Calculated properties

## nickel disilicide in Pnnm
DFT-PBEsol results
lowest zone-center optical phonon frequency (negative if imaginary): 32.23 cm^-1

## Ca2O2Cl3 in C2/m, -2% [100] uniaxial strain
DFT-r2SCAN results
lowest zone-center optical phonon frequency (negative if imaginary): 97.80 cm^-1

## chalcopyrite CuInS2 in I-42d, -3% biaxial strain in the (001) plane
DFT-r2SCAN results
lowest zone-center optical phonon frequency (negative if imaginary): 70.97 cm^-1
lattice thermal conductivity at 300 K, averaged over x, y and z: 9.520 W/m·K
κL perpendicular to c at 300 K: 8.958 W/m·K
lattice thermal conductivity parallel to c (300 K): 10.64 W/m·K
κl,avg (300 K, no isotope scattering): 9.562 W/m·K
expt.: unstrained CuInS2 (chalcopyrite, I-42d): thermal conductivity 0.037 W/(cm K)

## ThCr2Si2-type SrCo2Si2 in I4/mmm, -1% biaxial strain in the (001) plane
DFT-HSE06 results
lowest zone-center optical phonon frequency (negative if imaginary): 154.9 cm^-1

## Zn5S3Te2 in C2, +3% [010] uniaxial strain
DFT-r2SCAN results
lowest zone-center optical phonon frequency (negative if imaginary): 75.86 cm^-1

## Ga3AlNP3 in Pmm2
DFT-HSE06 results
lowest zone-center optical phonon frequency (negative if imaginary): 88.77 cm^-1

## HfCr2N in P4/nmm, on the lattice of HfV2N
MACE-MPA-0 (machine-learned potential) results
lowest zone-center optical phonon frequency (negative if imaginary): 88.59 cm^-1

## Nb3Mo in Fm-3m
DFT-PBEsol results
lowest zone-center optical phonon frequency (negative if imaginary): 191.9 cm^-1
e-ph coupling constant: 0.681
electron mean free path at 300 K: 5.810 nm
expt.: Nb3Mo (alloy, Im-3m): electron–phonon coupling constant 0.573 (by McMillan's formula, McMillan formula)

## Cd5MgS4Se2 in Pmm2
SevenNet-0 (machine-learned potential) results
lowest zone-center optical phonon frequency (negative if imaginary): 26.81 cm^-1

## TaRuRhGa in F-43m
DFT-PBEsol results
lowest zone-center optical phonon frequency (negative if imaginary): 152.3 cm^-1

## Al6PAs2Sb3 in P3m1
DFT-r2SCAN results
lowest zone-center optical phonon frequency (negative if imaginary): 39.12 cm^-1
lattice thermal conductivity at 300 K, averaged over x, y and z: 30.36 W/m·K
κL perpendicular to c at 300 K: 35.91 W/m·K
κl,avg (300 K, no isotope scattering): 30.87 W/m·K

## Ca3MgCu2 in P4/mmm, (100) in-plane biaxial strain of -1%
DFT-HSE06 results
lowest zone-center optical phonon frequency (negative if imaginary): 67.60 cm^-1

## Ba2H3Br in P-3m1, lattice parameters set to Ba2H3I values
DFT-r2SCAN results
lowest zone-center optical phonon frequency (negative if imaginary): 56.96 cm^-1
average ε∞: 3.740
orientationally averaged refractive index in the long-wavelength limit: 1.934
optical birefringence (extraordinary minus ordinary): -0.094

## NbTe2Br2 in P-1, (001) in-plane biaxial strain of +3%
r2SCAN+D3(BJ) results
lowest zone-center optical phonon frequency (negative if imaginary): 50.60 cm^-1

## ScNbRuFe in F-43m
DFT-HSE06 results
lowest zone-center optical phonon frequency (negative if imaginary): 201.9 cm^-1

## Zr3Sn in P63/mmc
DFT-r2SCAN results
lowest zone-center optical phonon frequency (negative if imaginary): 50.38 cm^-1